According to PBE, Al8AsP3Sb4 (space group I-4m2, no. 119) has a harmonic average of the effective mass of holes over crystal directions of 0.219 m_0 and an E_mix (ref. Al2AsSb and Al2PSb, both P-4m2) of 1.429 meV per atom.
At the HSE06+D3(BJ) level, a neutral vacant Ga site (Va_Ga) (site 1 of 2) in ordered In0.5Ga0.5N (space group P3m1, no. 156) (32-site supercell) (remark: doubtful) shows a theoretical largest gap near EF of 0.933 eV. As measured, In0.5Ga0.5N (alloy, wurtzite, P63mc) has a band gap of 1.75 eV (film, 295 K, optical absorption).
According to PBEsol, a neutral Mg-on-Zn antisite in MgZnGe2O6 (space group R3) (40-atom cell, from the pure elements) has a defect formation energy of -2.89 eV.
At the HSEsol level, the (11-20) surface of Si2GeSn (space group P3m1) (4.1 Å film, hydrogen-capped) shows a theoretical minimum direct band gap of 3.878 eV.
According to PET-OMat-S (machine-learned potential), CaCoO6Si2 (space group C2/c, no. 15) has a cell volume per atom of 11.5 Å^3/atom. In the lab, it shows a volume of 11.09 Å³/atom (diffraction).
According to PBEsol, a sheet of CuO2Sn (space group P4mm, no. 99) (2 ML) (remark: doubtful: it includes the strain energy of another functional's geometry) has a cleaving energy of 0.08 J m-2.
According to r²SCAN, the corundum-type titanium sesquioxide (0001) surface (space group R-3c, no. 167) (4.7 Å thick film) has a mean density of states in a window of roughly ±0.2 eV centred on EF of 0.666 states/eV per atom.
According to PET-MAD-S 1.6 (machine-learned potential), Nb2AsP (space group Imm2) has a cell volume per atom of 16.8 Å^3/atom.
According to PBE, a neutral Cd-on-Te antisite (Cd_Te) in Cd4Mg2S5Te (space group P3m1, no. 156) (48-site supercell) has an average outward breathing displacement of the defect's nearest neighbours of 0.073 angstrom and a maximum atomic displacement in the host lattice of 0.213 angstrom.
At the AM05 level, the CaF2-type nickel disilicide (111) surface (15.7 Å thick film) shows a theoretical E_gap of 0.00 eV.
According to PBEsol, a Ge dopant on a Ga site (Ge_Ga) (site 4 of 4) in Ga2InN3 (space group P3m1, no. 156) (25% Ge-doped) (remark: doubtful) has a cell spin magnetic moment of 0.103 μB and a largest single-site spin moment (m_max) of 0.019 μB.
According to LDA, PtCu3 (space group P2/m) has a minimum distance between any two atoms of 2.446 angstrom.
According to PBE, the rock-salt zirconium mononitride (110) surface (space group Fm-3m, no. 225) (11.4 Å thick film) has a mean density of states in a window of roughly ±0.2 eV centred on EF of 0.433 states/eV per atom.
According to PET-OMat-S (machine-learned potential), a neutral vacant Mg site (Va_Mg) in CdMgO3Zn (space group Cm, no. 8) (referenced to the elemental phases, 24 atoms per supercell, biaxial ε∥ = +1% in (11-20)) has a defect formation energy of 7.07 eV.
At the PBEsol level, CMgNi3 (space group R-3m, no. 166) (remark: doubtful) shows a mean density of states in a window of roughly ±0.4 eV centred on EF of 0.685 states/eV per atom.
At the HSE06@PBE level, the antifluorite lithium telluride (111) surface (7.4 Å thick film) shows a CBM depth below vacuum of 1.34 eV.
According to PBE, Ag10ClI3P2S8 (space group Cm, no. 8) (remark: doubtful) has a harmonic average of the effective mass of holes over crystal directions of 1.637 m_0.
According to PBEsol, a neutral vacant N site (Va_N) (next to 3 Ga and 3 Sc) in ordered Sc0.5Ga0.5N (space group Imma, no. 74) (32-site supercell) has a theoretical HOMO-LUMO energy gap ΔEHL of 0.000 eV.
At the r²SCAN level, a Sb dopant on a Ge site (Sb_Ge) (site 1 of 12) in CGe3 (space group Cm, no. 8) (1 of 36 replaced) shows an a of 6.337 angstrom, a unit-cell edge length b of 3.659 angstrom, a unit-cell parameter c of 24.15 angstrom, an avg. dopant–NN distance (3 neighbors) of 2.461 angstrom and a lattice volume change on a per-atom basis of 1.294 %.
At the PBEsol+U level, a (100) film of VO2 (about 9 Å thick, with Se for the outermost O) (remark: doubtful) shows an electron work function of 5.30 eV.
According to PBE, an As dopant on a Si site (As_Si) in C54 titanium disilicide (+1% biaxial strain in the (001) plane, 1/24 doping) has a mean density of states in a window of roughly ±0.4 eV centred on EF of 0.350 states/eV per atom.
At the LDA level, Ge substituting for Si (site 1 of 2) in Ta6Ni16Si7 (space group Fm-3m) (1 in 7) shows a mean density of states in a window of roughly ±0.4 eV centred on EF of 0.648 states/eV per atom.
At the PBE level, Ti2NbVSi8 (space group C222) shows a mean density of states in a window of roughly ±0.4 eV centred on EF of 0.327 states/eV per atom and an E_mix (ref. TiVSi4 and TiNbSi4, both F222) of 1.988 meV per atom.
At the PBE level, the cotunnite-type calcium hydride (010) surface (7.1 Å thick film) shows an ionization potential of 4.38 eV.